Cu3Au-type Pt3Sn
functional: DFT (PBEsol)
ΔEf: -0.40 eV/atom
measured: formation enthalpy = -200 kJ/mol (give or take 0.022, at 298 K, by direct calorimetry)

Ba3Sc2HfO8 (space group P4/mmm)
functional: r2SCAN meta-GGA
ΔEf: -3.49 eV/atom

(110)-oriented LiRh2Al surface (space group No. 225)
functional: r2SCAN meta-GGA
surface formation energy: 1.93 J/m^2

(100)-oriented V5B12 surface (space group No. 12)
functional: r2SCAN meta-GGA
surface formation energy: 2.81 J/m^2

BiCdO2Br (space group P21/m)
functional: r2SCAN+D4
calculated direct band gap: 3.29 eV

PdGe4O4 (space group No. 216)
functional: r2SCAN+rVV10
shear modulus G: 17 GPa
modulus of elasticity: 45 GPa

BaGdB3C3F (space group No. 64)
functional: r2SCAN meta-GGA
remark: the magnetic order is undecided
net magnetization: 0.00 μ_B/atom

Fe11Cr(CO3)12 (space group P-1)
functional: r2SCAN+U
incompressibility: 120 GPa

Sr2CaF6 (space group No. 164)
functional: a hybrid's calculation of manganese's light (HSE06 ΔSCF on r2SCAN+U's structure, scaled to measurement)
Mn²⁺ emission energy: 2.46 eV

CuIn3Se5 (space group No. 6)
functional: r2SCAN+rVV10
incompressibility: 41 GPa

(201)-oriented Li2MgO2 surface (space group No. 51)
functional: r2SCAN meta-GGA
adsorption energy of the undissociated H2 molecule with the r²SCAN meta-GGA: -0.08 eV

GeSi2C3 (space group No. 36)
functional: r2SCAN+rVV10, harmonic
r2SCAN-calculated lowest optical vibrational frequency at Γ (minus sign for imaginary modes): 201 cm^-1
maximum Γ-point phonon frequency ω_max (r²SCAN, no non-analytic term correction): 850 cm^-1
lowest phonon frequency at cell-doubling wave vectors from r2SCAN (negative values denote imaginary modes): 159 cm^-1
r²SCAN minimum phonon frequency (negative if imaginary, otherwise set to 0): 0 cm^-1
highest frequency in the r²SCAN phonon dispersion: 943 cm^-1
r²SCAN mean phonon frequency: 560 cm^-1